DFT results

SnPdBaSi₂ in I4mm, on the lattice of BaPdGeSi2
functional: mBEEF
DOS within ~0.2 eV of E_F: 0.311 states/eV per atom

AlCuTi in Imma
functional: DFT-HSE06
DOS within ~0.2 eV of E_F: 0.351 states/eV per atom
degree of spin polarisation around E_F: 12.45 %
maximum local spin moment: 1.189 μB

Ru3Cu2Ag in P3m1, on the lattice of Ru3Ir2Ag
functional: MGGAC
DOS within ~0.2 eV of E_F: 0.721 states/eV per atom
degree of spin polarisation around E_F: -11.58 %
maximum local spin moment: 1.228 μB

Mg3Cu2 in P-3m1, on the lattice of Mg3Zn2
functional: DFT-HSE06
DOS within ~0.2 eV of E_F: 0.438 states/eV per atom

Fe3InSn2 in P6/mmm
functional: PBEsol+SOC
remark: not the ground state
DOS within ~0.2 eV of E_F: 0.591 states/eV per atom
maximum local spin moment: 1.799 μB
largest single-atom μ_orb (magnitude): 0.068 μB

Cu₂AuY₃ in P4/mmm
functional: DFT-HSE06
DOS within ~0.2 eV of E_F: 0.457 states/eV per atom
VRH shear modulus G: 29.88 GPa
polycrystalline Young's modulus (Hill): 78.90 GPa
single-crystal elastic constant C11: 103.7 GPa
single-crystal elastic constant C12: 66.43 GPa
single-crystal elastic constant C13: 50.30 GPa

Mo₃Nb₂ in R3̄m, at 6 GPa
functional: HSEsol
DOS within ~0.2 eV of E_F: 0.429 states/eV per atom

Pd2CuIn in P4/mmm
functional: vdW-DF-cx
DOS within ~0.2 eV of E_F: 0.220 states/eV per atom
mean magnitude of the group velocity on the Fermi surface: 6.338 10⁵ m/s

gamma′-tetracobalt nitride, +2% uniaxial strain along [111]
functional: DFT-r2SCAN
DOS within ~0.2 eV of E_F: 0.851 states/eV per atom
degree of spin polarisation around E_F: -76.53 %
maximum local spin moment: 2.105 μB
E_strain: 0.645 meV atom⁻¹
tension-positive uniaxial stress: 2.789 GPa
lab value: Co4N (Pm-3m): ordered moment = 1.75 μB (film, for Co, 17 K, polarised neutron reflectivity at 0.5 T)

Rh₂FeNb₃ in P4/mmm
functional: vdW-DF2
DOS within ~0.2 eV of E_F: 0.955 states/eV per atom
degree of spin polarisation around E_F: 5.74 %
maximum local spin moment: 0.826 μB

hcp Ru in P63/mmc, -1.5% uniaxial strain along [11-20]
functional: rSCAN
DOS within ~0.2 eV of E_F: 0.766 states/eV per atom
mean magnitude of the group velocity on the Fermi surface: 6.838 10⁵ m/s

CuRhAg₂ in P4mm, on the lattice of Ir2RhCu
functional: DFT-r2SCAN
DOS within ~0.2 eV of E_F: 0.862 states/eV per atom
mean magnitude of the group velocity on the Fermi surface: 3.506 10⁵ m/s
free-carrier plasma energy averaged over all directions: 5.394 eV
ab-plane unscreened plasma frequency: 5.839 eV
Drude plasma frequency for light polarized along c: 4.368 eV
product of resistivity and electron mean free path, averaged over directions: 8.824 10⁻¹⁶ Ω m²

ScCu₃S₄ in Cmmm
functional: DFT-PBEsol
DOS within ~0.2 eV of E_F: 0.532 states/eV per atom

RhLaSi₂ in R3̄m
functional: DFT-PBEsol
DOS within ~0.2 eV of E_F: 0.407 states/eV per atom
mean magnitude of the group velocity on the Fermi surface: 4.346 10⁵ m/s
VRH shear modulus G: 48.25 GPa
polycrystalline Young's modulus (Hill): 128.3 GPa
single-crystal elastic constant C11: 227.3 GPa
single-crystal elastic constant C12: 129.7 GPa

V4Cr in R-3m
functional: DFT-r2SCAN
DOS within ~0.2 eV of E_F: 1.312 states/eV per atom

AlOsMoLi in F4̄3m
functional: DFT-HSE06
DOS within ~0.2 eV of E_F: 0.055 states/eV per atom
VRH shear modulus G: 105.6 GPa
polycrystalline Young's modulus (Hill): 271.5 GPa
single-crystal elastic constant C11: 303.9 GPa
single-crystal elastic constant C12: 164.2 GPa
single-crystal elastic constant C44: 139.3 GPa

delafossite CoPdO₂ in R3̄m, +1.5% uniaxial strain along [0001]
functional: TM
DOS within ~0.2 eV of E_F: 0.149 states/eV per atom

Pd₈Co in I4/mmm
functional: DFT-HSE06
DOS within ~0.2 eV of E_F: 0.435 states/eV per atom
degree of spin polarisation around E_F: -58.27 %
maximum local spin moment: 2.575 μB

HgSbP in Cm, +1.6% uniaxial strain along [010]
functional: rVV10
DOS within ~0.2 eV of E_F: 0.143 states/eV per atom
E_strain: 0.920 meV atom⁻¹
tension-positive uniaxial stress: 0.572 GPa

AuPt₂Mo in P4/mmm
functional: TPSS
DOS within ~0.2 eV of E_F: 0.652 states/eV per atom
mean magnitude of the group velocity on the Fermi surface: 4.805 10⁵ m/s

Pt₂Pd₃Mg in P3̄m1, on the lattice of MgPd3Ag2
functional: LDA (VWN)
DOS within ~0.2 eV of E_F: 0.928 states/eV per atom

Cu₃AsTe₄ in I4̄2m
functional: vdW-DF-cx
DOS within ~0.2 eV of E_F: 0.393 states/eV per atom

Nb₃Ta₅ in P4/mmm
functional: DFT-PBEsol
DOS within ~0.2 eV of E_F: 1.353 states/eV per atom

Ba2CuSe3 in Immm
functional: LDA+U
DOS within ~0.2 eV of E_F: 0.168 states/eV per atom

InTi₃ in P4/mmm
functional: DFT-HSE06
DOS within ~0.2 eV of E_F: 0.577 states/eV per atom
mean magnitude of the group velocity on the Fermi surface: 3.904 10⁵ m/s

AgAl3 in P4/nmm
functional: DFT-PBEsol
remark: doubtful: the k-mesh, or the interpolation on it, may be too coarse
DOS within ~0.2 eV of E_F: 0.312 states/eV per atom

HgBa₄ in I4/m
functional: BEEF-vdW
DOS within ~0.2 eV of E_F: 1.348 states/eV per atom

CaMg2Ag2 in I4/mmm
functional: DFT-PBEsol
DOS within ~0.2 eV of E_F: 0.494 states/eV per atom

CuCo₂Nb₃ in P3̄m1, -1% uniaxial strain along [11-20]
functional: DFT-HSE06
DOS within ~0.2 eV of E_F: 0.580 states/eV per atom
E_strain: 1.086 meV atom⁻¹
tension-positive uniaxial stress: -2.399 GPa

GeSi₆C in R3m, +0.8% uniaxial strain along [1-100]
functional: AM05
DOS within ~0.2 eV of E_F: 0.048 states/eV per atom

nickel trialuminide in Cmcm
functional: DFT-PBEsol
DOS within ~0.2 eV of E_F: 0.279 states/eV per atom

W₂CSi in Pmc2₁
functional: r2SCAN+D3(BJ)
DOS within ~0.2 eV of E_F: 0.385 states/eV per atom